compound	symmetry	case	functional	remark	result	experiment
Zr6FeMg5	Immm, no. 71	-	PET-OMat-S (machine-learned potential)	-	E_form 0.08 eV per atom	-
VP4	C2/c, no. 15	+1.5% biaxial (100) strain at constant perpendicular cell length	PBEsol	-	electronic density of states near the Fermi level (within about 0.2 eV) 0.467 states/eV per atom; strain energy E_s 5.819 meV per atom; mean in-plane stress (negative in compression) 3.988 GPa	-
RuAl2	I4/mmm, no. 139	(100) biaxial strain, ε = +1.5%	PBEsol	-	strain energy E_s 6.015 meV per atom; mean in-plane stress (negative in compression) 4.687 GPa	-
ScIn2BN4	R3m, no. 160	-	PET-MAD-S 1.6 (machine-learned potential)	-	V/N 13.0 Å3/atom	-
Ru5Au	P4/mmm, no. 123	in the unit cell of Pt5Au	PET-OMat-S (machine-learned potential)	-	bulk modulus B 152 GPa	-
Zr3AlP	Cmcm	-	optB86b-vdW	doubtful: it includes the strain energy of another functional's geometry	E_form -0.76 eV per atom	-
HgCrF6	R-3, no. 148	-	PBEsol+DMFT	-	largest long-lived d-shell local moment in the paramagnetic state 1.970 Bohr magnetons; largest instantaneous d-electron local moment 2.212 Bohr magnetons	-
La4Ti3O12	R-3, no. 148	(0001) biaxial strain, ε = +0.8%	GW (G₀W₀@HSE06)	-	theoretical direct band gap 4.930 eV	unstrained La4Ti3O12 (R-3): band gap 3.95 eV (powder, diffuse reflectance onset)
CdTa2O6	P42/mnm, no. 136	-	vdW-DF2	-	theoretical electronic band gap 2.70 eV	-
TiRhCuSn	F-43m	-	r2SCAN	doubtful: the gap is so narrow that the bands may be crossed or inverted	theoretical direct band gap 1.093 eV	-
TiSi2	Cmmm, no. 65	-	PBEsol	-	electronic density of states near the Fermi level (within about 0.2 eV) 0.345 states/eV per atom	-
Nb2InO6	C2/m	at 16 GPa	OFR2	-	electronic density of states near the Fermi level (within about 0.2 eV) 0.590 states/eV per atom	-
Co8NiPd	P3m1	-	r2SCAN	-	electronic density of states near the Fermi level (within about 0.2 eV) 0.656 states/eV per atom; spin polarization near E_F -60.77 %; maximum site-projected spin moment 1.907 Bohr magnetons	-
LaSeO	Cmce, no. 64	in the unit cell of LaSO	PBEsol	-	theoretical electronic band gap 0.43 eV	-
P	Fmmm, no. 69	at 3 GPa	HSE06+D3(BJ)	-	V/N 13.3 Å3/atom	P (Cmce) at ambient pressure: volume 19.03 Å³/atom (293 K, diffraction)
NaMgAsI6	P312, no. 149	-	HSE06	-	theoretical direct band gap 3.034 eV	-
Ti2V2C3	R3m	at 12 GPa	PBEsol	-	theoretical electronic band gap 0.00 eV	-
KTlGe2H6	Pm, no. 6	-	LDA	doubtful	electron band mass 0.32 mₑ	-
antiperovskite Ca3SnO	Pm-3m	-0.75% uniaxial strain along [111]	WC	-	strain energy E_s 0.500 meV per atom; longitudinal stress in uniaxial tension (+) or compression (−) -0.992 GPa	-
TaNbW2Co8	P3m1	-	r2SCAN	-	elastic stiffness coefficient c33 503.1 GPa; elastic stiffness coefficient c44 101.5 GPa; Poisson's ratio ν_H in the Hill approximation 0.300; polycrystalline longitudinal sound velocity 6.035 km/s; shear sound speed (polycrystalline) 3.226 km/s; Debye characteristic temperature from elastic data 468.1 K	-
Ba2CoAuN	P4/mmm, no. 123	(001) biaxial strain, ε = -0.5%	MGGAC	-	electronic density of states near the Fermi level (within about 0.2 eV) 0.444 states/eV per atom	-
MgAt2	I-42d, no. 122	-	PET-MAD-S 1.6 (machine-learned potential)	doubtful: it relaxed to a cell whose proportions differ from the given one's by over 8%	lowest optical-branch frequency at the BZ center (negative for an imaginary mode) 28.87 cm⁻¹	-
LaN2	Fm-3m, no. 225	-	r2SCAN	doubtful	E_form 0.44 eV per atom	-
Cu2TiSe2Te	Imm2, no. 44	(001) biaxial strain, ε = -1.5%	SevenNet-0 (machine-learned potential)	-	V/N 23.8 Å3/atom	-
Mg2Ge2NSb3	C2, no. 5	-	HSE06	-	mass per unit volume 4.852 g/cm^3; average nearest-neighbor distance 2.234 Å; lattice parameter a 11.96 Å; b 6.153 Å; lattice parameter c 5.915 Å; β angle of the conventional unit cell 115.7 °	-
Hg2Ge2PAs3	C2	+1% biaxial strain in the (001) plane	PBEsol	-	strain energy E_s 1.733 meV per atom; mean in-plane stress (negative in compression) 1.198 GPa	-
Cs2InBiBr6	Fm-3m, no. 225	(001) biaxial strain, ε = +2%	PBEsol	-	electron band mass 0.13 mₑ	-
Al5PAs2Sb2	I-4m2	-	r2SCAN	-	elastic stiffness coefficient c13 50.35 GPa; elastic stiffness coefficient c33 105.2 GPa; elastic stiffness coefficient c44 50.92 GPa; Poisson's ratio ν_H in the Hill approximation 0.256; hardness (Vickers, empirical estimate) 6.080 GPa; polycrystalline longitudinal sound velocity 5.730 km/s	-
WNb2S6	P-6m2	-	r²SCAN+D3(BJ)	-	mass per unit volume 5.374 g/cm^3; average nearest-neighbor distance 2.446 Å; lattice parameter a 3.274 Å; lattice parameter c 18.71 Å; average of the 6 shortest interatomic distances from the Nb site 2.456 Å	-
ScRh4Ga3	R-3m, no. 166	-	MACE-MPA-0 (machine-learned potential)	-	lowest optical-branch frequency at the BZ center (negative for an imaginary mode) 100.9 cm⁻¹	-
Eu2SiN2O2	P-3m1	-	PBEsol	-	theoretical electronic band gap 0.00 eV	-
CdZn5SSe5	P3m1, no. 156	uniaxial ε_[11-20] = -2.4%, ε_⊥ = 0	PBEsol	-	harmonic mean of the directional hole effective masses 0.279 mₑ; strain energy E_s 4.609 meV per atom; longitudinal stress in uniaxial tension (+) or compression (−) -2.512 GPa	-